| Formula | Symmetry | Case | Method | Remark | Calculated band gap E_g [eV] | lab value |
|---|---|---|---|---|---|---|
| ordered Si₀.₅Ge₂.₅N₄ | Pm | uniaxially strained by -0.75% along [001] | r2SCAN+D3(BJ)-ATM | - | 3.16 | - |
| WSe2 | Pnma | on the lattice of WTe2 | r2SCAN+rVV10 | - | 0.00 | unstrained WSe2 (2H, P63/mmc): band gap 1.2 eV |
| Pb1 S1 Se1 Zn1 | R3m | in the PbSnSSe lattice | mBJ | - | 1.53 | - |
| rhombohedral perovskite KNbO₃ | - | (0001) in-plane biaxial strain of +1.6% | r2SCAN | - | 2.84 | - |
| Au2 Ca2 Pb1 | P4/mbm | +2% [110] uniaxial strain, lateral dimensions fixed | r2SCAN | - | 0.00 | - |
| Al2NP | P3m1 | - | HSE06 | - | 0.24 | - |
| Al1 Ga1 In2 Se6 | P6̄m2 | - | PBEsol | - | 0.00 | - |
| B4 La1 | P4/mbm | - | PBEsol | - | 0.00 | band gap 0 eV (metallic, no gap) |
| Co2 Ni1 Si6 | I4/mmm | (001) in-plane biaxial strain of +1.2% | PBEsol | - | 0.00 | - |
| Al1 Ni2 W1 | Fm3̄m | under 16 GPa | PBE | - | 0.00 | - |
| Co1 Mn1 O3 | R3̄ | (0001) in-plane biaxial strain of +1.6% | PBEsol | not the ground state | 0.00 | - |
| TiGeSi2O8 | P3m1 | at 20 GPa | r2SCAN | - | 5.11 | - |
| Hf2 S1 | P6₃/mmc | under 4 GPa | LDA | - | 0.00 | - |
| O9 Pb3 Ti2 Zr1 | P4mm | +2.4% [001] uniaxial strain, lateral dimensions fixed | PBE0 | - | 3.91 | - |
| Ge1 Se1 Sn1 Te1 | P4/mmm | - | r2SCAN | - | 0.00 | - |
| CsCl-type CsAu | Pm-3m | at 2 GPa | PBE+D3(BJ) | - | 0.53 | CsAu (Pm-3m) at ambient pressure: optical gap 2.6 eV (optical absorption) |
| Au4InSb | R3 | - | LDA | - | 0.00 | - |
| ordered In₀.₅Al₀.₅P | P3m1 | (0001) in-plane biaxial strain of -0.5% | GW (G0W0@PBE) | - | 1.96 | In0.5Al0.5P (zincblende random alloy, F-43m): smallest direct gap 2.6 eV (film, low-temperature optical absorption) |
| Sb2Te3 | - | sheet, -0.8% uniaxial strain along a shortest lattice vector | LDA | - | 0.77 | - |
| O1 Sn1 | Pmn2₁ | applied [001]–[100] shear of +5.4% | PBE+D3(BJ) | - | 1.26 | unstrained O1 Sn1 (P4/nmm): band gap 0.7 eV |
| Cu | - | biaxially strained by +2% in the (001) plane, cell otherwise fixed | revPBE | - | 0.00 | unstrained Cu (Fm-3m): band gap 0 eV (a metal, no gap) |
| In5 N1 Sb4 | R3m | - | PW91 | - | 0.00 | - |
| CuSe | Fm-3m | - | TPSS | - | 0.00 | - |
| ordered W₀.₂₅Mo₀.₇₅ | P1̄ | - | TPSS | - | 0.00 | - |
| Ge1 O2 | C222₁ | - | PBEsol | - | 3.44 | Ge1 O2 (rutile, P42/mnm): optical gap 5.35 eV (direct-allowed transition) |
| B2 N1 P1 | Cmm2 | under 2 GPa | PBEsol0 | - | 1.57 | - |
| BaTaO3 | Pm-3m | - | optB88-vdW | - | 0.00 | - |
| Hf1 S2 Se2 Sn1 | P3m1 | - | rVV10 | - | 0.56 | - |
| InBAs2 | P3m1 | - | PBE | - | 0.00 | - |
| δ-GaSe | P6₃mc | (0001) in-plane biaxial strain of +2.4% | vdW-DF-cx | - | 0.23 | GaSe (P63mc): band gap 3.5 eV (film, 1 layer, 77 K, scanning tunnelling spectroscopy) |
| As1 Li1 O3 | R3m | - | GW (G0W0@PBEsol) | - | 2.94 | - |
| polar orthorhombic HfO₂ | Pca2₁ | - | GW (G0W0@PBEsol) | - | 6.04 | HfO2 (monoclinic, P21/c): band gap 5.8 eV |